Simulation summary

tetragonal LaNi₂Ga₂ (space group I4/mmm)
functional: LDA
ΔHf: -0.55 eV/atom

monoclinic LaSeBr (space group P2₁/c)
functional: r2SCAN+rVV10
ΔHf: -2.31 eV/atom

orthorhombic Li₂(ClO₂)(ClO₄) (space group Pmn2₁)
functional: r2SCAN
ΔHf: -0.69 eV/atom
experimental value: LiClO3 (phase not stated): formation enthalpy = -88.2 kcal/mol (298 K)

Sc3PS3 (space group Pm-3m)
functional: r2SCAN+rVV10
ΔHf: -1.96 eV/atom

cubic Zr₃W (space group Pm3̄n)
functional: PBE
ΔHf: 0.22 eV/atom

tetragonal Ti₂AgZn (space group I4/mmm)
functional: r2SCAN
ΔHf: -0.08 eV/atom

monoclinic Ta₂Se₃ (space group P2₁/m)
functional: r2SCAN
ΔHf: -0.85 eV/atom

tetragonal AgLaF₄ (space group I4/mcm)
functional: r2SCAN
ΔHf: -3.33 eV/atom

rhombohedral SrNb₂V₂O₁₁ (space group R3̄m)
functional: r2SCAN
ΔHf: -2.86 eV/atom

rhombohedral Li₄Mg₃O₅ (space group R3̄m)
functional: r2SCAN
ΔHf: -2.45 eV/atom

tetragonal Li₂Mn₂OS₂ (space group I4/mmm)
functional: r2SCAN
ΔHf: -1.43 eV/atom

orthorhombic CeNiP₂ (space group Pmm2)
functional: r2SCAN
ΔHf: -1.11 eV/atom

monoclinic Cs₂MgSiS₄ (space group C2)
functional: PBE
ΔHf: -1.24 eV/atom

N-phase sodium niobium oxide
functional: PBE
ΔHf: -2.50 eV/atom
experimental value: NaNbO3 (orthorhombic perovskite, Pbcm): formation enthalpy = -1299 kJ/mol (powder, 298 K, oxide melt solution calorimetry with thermochemical cycle)

beta-lithium orthovanadate
functional: r2SCAN+rVV10
ΔHf: -2.58 eV/atom

tetragonal Li₂Ba₂Ca (space group I4/mmm)
functional: r2SCAN
ΔHf: 0.08 eV/atom

YFeB4 (space group Pbam)
functional: r2SCAN
ΔHf: -0.59 eV/atom

orthorhombic U₃P₂S₄ (space group Pmmn)
functional: r2SCAN
ΔHf: -1.59 eV/atom

MnAs2O5 (space group P1)
functional: r2SCAN+U
ΔHf: -1.60 eV/atom

monoclinic BeScSiO₄(OH) (space group P2₁/c)
functional: r2SCAN+rVV10
ΔHf: -2.97 eV/atom

KCN (space group Pmmn)
functional: PBE
ΔHf: -0.27 eV/atom
experimental value: KCN (Fm-3m): formation enthalpy = -113 kJ/mol (298 K)

orthorhombic CuCrSnSe₄ (space group Imma)
functional: r2SCAN+rVV10
ΔHf: -0.58 eV/atom

triclinic PbHgF₈ (space group P1̄)
functional: r2SCAN
ΔHf: -1.49 eV/atom

Cs2FeSbSe4 (space group C2/m)
functional: r2SCAN+rVV10
ΔHf: -0.84 eV/atom

monoclinic K₂OsI₆ (space group P2₁/c)
functional: PBE
ΔHf: -0.58 eV/atom

Cs2ScInBr6 (space group Fm-3m)
functional: r2SCAN+rVV10
ΔHf: -1.78 eV/atom

CsCuCl2 (space group Immm), no spin
functional: r2SCAN
ΔHf: -1.45 eV/atom

alpha-Ti₂Be₁₇
functional: r2SCAN
ΔHf: -0.21 eV/atom

tetragonal scandium arsenate (space group I4₁/a), without spin polarization
functional: r2SCAN
ΔHf: -2.46 eV/atom

orthorhombic CeCo₄P₂ (space group Cmmm)
functional: r2SCAN
ΔHf: -0.63 eV/atom

rhombohedral MnRuBr₆ (space group R3̄)
functional: r2SCAN+U+rVV10
ΔHf: -0.63 eV/atom

tetragonal Li₂NbH₇ (space group I4/mmm)
functional: r2SCAN
ΔHf: -0.22 eV/atom